Crystal	Symmetry	System	Method	Remark	Result	experimental value
Zr3Si3N8	R3	-	LAK	-	reciprocal of the direction-averaged inverse hole effective mass 2.009 m_0	-
Ta2WCN2	Pm	-	MACE-MPA-0 (machine-learned potential)	doubtful: it relaxed to a cell whose proportions differ from the given one's by over 8%	lowest zone-centre optic mode frequency (negative when imaginary) 74.00 1/cm	-
Ag2NaSbS4	I-42m	at a pressure of 4 GPa	PBE	-	computed Eg 0.69 eV	-
Ga3InN4	Cm	-	HSE06@PBE	-	computed minimum direct band gap 1.943 eV	Ga3InN4 (alloy, P63mc): band gap 2.55 eV (film, 105 nm, 295 K, optical transmission)
Sn6C5	C2/m	-	revPBE	-	computed Eg 0.00 eV	-
Ta2O5	Pmmn	-	MACE-MPA-0 (machine-learned potential)	doubtful	atomic volume 14.2 Å³/atom	Ta2O5 (Pmmm): volume 12.73 Å³/atom (diffraction)
Ti2Si3C5	R3m	-2.4% (0001) biaxial strain	PBEsol	-	CBM effective mass 0.71 m_0	-
HfVS2Se2	-	2D sheet, uniaxial strain of +1% parallel to the shortest primitive vector	PBEsol	-	in-plane lateral strain -0.192 %	-